Compound & Symmetry & System & Method & Remark & Result & expt. \\
\hline
monoclinic WHf2SiO8 & P2 & - & CHGNet 0.3.0 (machine-learned potential) & - & bulk modulus B0 196 GPa & - \\
CaIrO3-type Ga2O3 & Cmcm & - & PBE & - & D_calc 6.443 g/cc; mean distance to the closest neighbouring atom 1.971 Å; lattice constant a 2.815 Å; unit cell dimension b 9.385 Å; c-axis lattice parameter 7.314 Å; minimum pair distance r_min around Ga sites 1.956 Å & Ga2O3 (α, corundum, R-3c): density = 6.4666 g/cm³ \\
orthorhombic TiTaAl2 & Pmmm & at 3 GPa & EAM (force field) & doubtful: it relaxed to a cell whose proportions differ from the given one's by over 8% & atomic volume 17.1 Å³/atom & - \\
cubic MgTlH3 & Pm-3m & - & PBE & doubtful & static dielectric constant κ 91.6 & - \\
orthorhombic Cu3AsP2Cl2 & Fmm2 & at 4.5 GPa & PBE & - & computed VBM–CBM gap 0.00 eV & - \\
rhombohedral CoNi3Si4 & R3 & - & r2SCAN & - & near-Fermi-level density of states (DOS, window half-width ≈ 0.2 eV) 0.265 states/eV per atom & - \\
orthorhombic ordered Hf0.6Ti0.4N & Immm & - & PBE & doubtful: it includes the strain energy of another functional's geometry & ΔEf -1.88 eV per atom & - \\
B2 ZrRu & Pm-3m & biaxial ε∥ = -2.4%, (001) plane & PET-OMAD-S (machine-learned potential) & - & atomic volume 16.3 Å³/atom & unstrained ZrRu (Pm-3m): volume = 17.16 Å³/atom (diffraction) \\
β-WB & Cmcm & at 10 GPa & MS2 & - & near-Fermi-level density of states (DOS, window half-width ≈ 0.2 eV) 0.382 states/eV per atom; average Fermi velocity 6.927 10⁵ m/s & - \\
ZrHf3O8 & P2/m & - & r2SCAN & doubtful: it includes the strain energy of another functional's geometry & ΔEf -3.85 eV per atom & - \\
cubic RuFe & Pm-3m & - & PBE & - & second-order elastic constant C12 185.7 GPa; second-order elastic constant C44 151.9 GPa; maximum local spin moment 2.483 Bohr magnetons; isotropic Poisson ratio (VRH) 0.310; speed of sound (longitudinal, polycrystalline) 5.815 km s⁻¹; transverse elastic wave velocity in the polycrystal 3.051 km s⁻¹ & - \\
nitratine (NaNO3) & R-3c & - & PBEsol & - & lowest q = 0 optical phonon frequency ν_opt (minus sign if imaginary) 68.00 1/cm; mean electronic dielectric constant ε∞ 2.281; long-wavelength index of refraction (isotropic average) 1.510; optical anisotropy Δn (ne − no) -0.231 & refractive index = 1.5 (nitratine, at 589 nm, mean refractive index), size of the birefringence = 0.25 (at 589 nm) \\
trigonal ordered HgS0.5Te0.5 & P3m1 & biaxial ε∥ = -0.5%, (0001) plane & PBEsol & - & lattice strain Δd/d0 of the (0001) planes 0.412 % & - \\
TiMoS4 & P-6m2 & -1.5% biaxial strain in the (0001) plane & GFN1-xTB (tight binding) & doubtful: it relaxed to a cell whose proportions differ from the given one's by over 8% & atomic volume 17.2 Å³/atom & - \\
trigonal VHf2Se6 & P-3m1 & - & HSE06 & - & magnetic moment per atom 0.11 Bohr magnetons per atom & - \\
SnBiSbTe4 & - & sheet & MACE-MPA-0 (machine-learned potential) & - & ΔEf -0.24 eV per atom & - \\